Computed values

PBE+U run on Gd3Ge2Si3 [P-62c] finished: formation energy = -0.63 eV/atom
LDA (VWN) run on SnCuO2 [P4mm] (remark: doubtful) finished: density of states within about 0.2 eV of the Fermi level = 0.387 states/eV per atom
PBEsol run on rock salt YSe [Fm-3m] finished: elastic constant C44 = 14.07 GPa, melting point = 2285 K, Poisson's ratio (Hill average) = 0.326, longitudinal speed of sound in a polycrystal = 4.699 km/s, transverse speed of sound in a polycrystal = 2.389 km/s, elastic Debye temperature = 280.1 K; vs experiment: melting point 2380 K (polycrystal, visual polythermal analysis)
PBEsol run on MoNbSe4, ultrathin sheet finished: work function = 5.52 eV
MACE-MPA-0 (machine-learned potential) run on Zn3Mg5O8 [R3m] finished: volume = 9.9 Å³/atom
LDA run on α-Sn, +1% biaxial strain in the (111) plane finished: volume = 34.4 Å³/atom; vs experiment: unstrained Sn (Fd-3m): volume 34.19 Å³/atom (diffraction)
PBE run on Zn3HgTe4 [P63mc] finished: hole mass (harmonic mean over directions) = 0.165 m_e
PBE0@PBE run on Zr2PbBaO6 [Fm-3m] finished: computed smallest direct gap = 5.372 eV
PBE run on Zr3LaSrLiO9 [P3m1] finished: volume = 14.5 Å³/atom
PBE run on GaInPSb [Pmm2] finished: volume = 28.1 Å³/atom
PBE+D3(BJ) run on ZrHf3Se3STe4 [Cm], -0.8% uniaxial strain along [010] finished: longest distance from S to its first shell of neighbours = 2.549 Å, mean transverse strain = 0.156 %
PBEsol run on TiZrN2 [R-3m] (remark: doubtful: it includes the strain energy of another functional's geometry) finished: energy relative to the C2/m structure = -8.91 meV/atom